DFT results

V$_2$HfO (Cmmm) | DFT-r2SCAN | theoretical band gap: 0.00 eV
InTe (R-3m), -0.8% biaxial strain in the (0001) plane | HSE06+D3(BJ) | theoretical band gap: 1.03 eV [experimental value: unstrained InTe (I4/mcm): band gap = 0.22 eV (polycrystal, optical absorption)]